First-principles data

At the vdW-DF-cx level, stannite Cu2MnSnS4 (I-42m) (+2.25% biaxial strain in the (001) plane) shows an average DOS within approximately ±0.2 eV of the Fermi level of 0.145 states/eV per atom, a spin polarization ratio near the Fermi energy of 17.17 % and a maximum site-projected spin moment of 4.129 μ_B. When unstrained Cu2MnSnS4 (I-42m) is measured, the ordered moment is 4.28 μB (single crystal, for Mn, 2 K, single-crystal neutron diffraction).
According to GGA-PBEsol, Ni2CoSi6 (Immm, no. 71) (+2% uniaxial strain along [010], other dimensions held) has an average DOS within approximately ±0.2 eV of the Fermi level of 0.158 states/eV per atom, an elastic strain energy of 3.441 meV per atom and a uniaxial normal stress (compression negative) of 4.316 GPa.
At the r²SCAN level, rock-salt TiN (Fm-3m) shows an average DOS within approximately ±0.2 eV of the Fermi level of 0.408 states/eV per atom and an average Fermi velocity of 7.311 10⁵ m/s.
At the GGA-PBEsol level, PdTiGe (P-62m, no. 189) (-3% biaxial strain in the (0001) plane, other dimensions held) shows an average DOS within approximately ±0.2 eV of the Fermi level of 0.498 states/eV per atom, an elastic strain energy of 35.58 meV per atom and an average of the two in-plane principal stresses (tension taken as positive) of -13.42 GPa.
According to GGA-PBE, C11b niobium disilicide (+0.5% biaxial strain in the (001) plane) has an average DOS within approximately ±0.2 eV of the Fermi level of 0.322 states/eV per atom, an average Fermi velocity of 6.614 10⁵ m/s, an elastic strain energy of 0.677 meV per atom and an average of the two in-plane principal stresses (tension taken as positive) of 1.616 GPa.
According to GGA-PBE, an isolated sheet of PtMoS2Te2 has an average DOS within approximately ±0.2 eV of the Fermi level of 0.733 states/eV per atom.
At the vdW-DF2 level, NiCo2Si6 (I4/mmm, no. 139) (+1.6% biaxial strain in the (110) plane) shows an average DOS within approximately ±0.2 eV of the Fermi level of 0.304 states/eV per atom, an elastic strain energy of 3.446 meV per atom and an average of the two in-plane principal stresses (tension taken as positive) of 2.357 GPa.
According to GGA-PBE, B19 IrW (remark: doubtful: the k-mesh, or the interpolation on it, may be too coarse) has an average DOS within approximately ±0.2 eV of the Fermi level of 0.625 states/eV per atom and an average Fermi velocity of 5.398 10⁵ m/s.